Computed values

NdTe2Se (Cmcm) / optB86b-vdW / mean atomic volume 29.0 Å^3/atom; vs experimental value: volume = 28.31 Å³/atom (diffraction)
Ca2Pd2Al (C2/c) / r²SCAN+rVV10 / mean atomic volume 21.4 Å^3/atom
GaAl(PO4)2 (P3221) / r²SCAN / mean atomic volume 12.9 Å^3/atom
Sr2Pt7AlAs3 (I-4m2) / r²SCAN / mean atomic volume 18.6 Å^3/atom
weberite-type Na2Te2O7 / r²SCAN / mean atomic volume 12.4 Å^3/atom
Cu2ZnGeTe2S2 (C2) / HSE06+D3 / mean atomic volume 21.8 Å^3/atom
La2ZrO5 (C2/c) / r²SCAN / mean atomic volume 15.3 Å^3/atom
Zr3AsTe3 (Cm) / r²SCAN+rVV10 / mean atomic volume 26.2 Å^3/atom